Computed values

When Sn3Ge4SeTe6 (Cm) (-3% biaxial strain in the (001) plane, other dimensions held) is calculated with r²SCAN (remark: doubtful: the gap is so narrow that the bands may be crossed or inverted), the calculated band gap is 0.14 eV.

When Mn2V4O13 (Fmmm) is calculated with PBE+U, the lattice constant a is 3.707 Å, the lattice constant b is 11.72 Å and the lattice constant c is 23.31 Å.

We ran PBE on Lu4PO4Cl (C2/m, #12) (remark: doubtful) and found that its volume is 16.9 Å³ per atom.

We ran r²SCAN on Tl6SiGeF14 (Cmmm) (+1.2% biaxial strain in the (100) plane) and found that its volume is 17.0 Å³ per atom.

We ran WC on B2 MnPd (ε_biax = +1.5% in the (001) plane) and found that its density of states within about 0.4 eV of the Fermi level is 0.560 states/eV per atom.

When HfZrMo2N4 (Pmm2, #25) is calculated with PBEsol, the volume is 10.6 Å³ per atom.

We ran PBEsol on RuW7 (Im-3m, #229) ([111] axis strained by +1.6%, remaining dimensions unchanged) and found that its density of states within about 0.2 eV of the Fermi level is 0.706 states/eV per atom, its energy relative to the unstrained cell is 5.910 meV/atom and its uniaxial stress, positive in tension is 7.785 GPa.

In the lab, unstrained Zr3GeO8 (I-42m) shows a volume of 10.91 Å³/atom (diffraction). We ran rigid-ion Morse (force field) on Zr3GeO8 (Immm, #71) (under uniaxial strain of +2% in the [010] direction) and found that its volume is 12.1 Å³ per atom.

We ran r²SCAN on In2AlP2Bi (P3m1) and found that its density of states within about 0.2 eV of the Fermi level is 0.178 states/eV per atom.

We ran PBE on V2CN (P4/mmm, #123) and found that its density is 5.996 g/cm³, its mean distance to the nearest neighbour is 2.065 Å, its lattice constant a is 2.920 Å, its lattice constant c is 4.153 Å and its mean distance from the V site to its 6 nearest neighbours is 2.069 Å.

Experimentally, SiO2 (P42/mnm) has an optical gap of 8.75 eV (single crystal, 290 K, optical absorption threshold). We ran GW (G0W0 from PBE) on stishovite (SiO2) (P42/mnm) and found that its calculated band gap is 7.94 eV.

We ran PBE on CuS (P63mc) and found that its density of states within about 0.2 eV of the Fermi level is 0.855 states/eV per atom.

As measured, CdCl2 (R-3m) has a formation enthalpy of -392 kJ/mol (trigonal). When cadmium dichloride (CdCl2) (R-3m, #166) is calculated with SCAN (remark: doubtful: it includes the strain energy of another functional's geometry), the formation energy is -1.36 eV per atom.

We ran LDA on TaGeC2 (P63mc, #186) and found that its elastic constant C33 is 352.3 GPa and its elastic constant C44 is 55.91 GPa.

When CaMnSnO4 (Imma) (+3% uniaxial strain along [100]) is calculated with PBE (remark: doubtful), the density of states within about 0.4 eV of the Fermi level is 0.095 states/eV per atom and the spin polarisation near the Fermi level is 62.13 %.

When SnO2 (rutile, P42/mnm) is measured, the band gap is 3.5 eV. When tin(IV) oxide (SnO2) (P6322, #182) is calculated with LDA, the calculated smallest direct gap is 1.891 eV.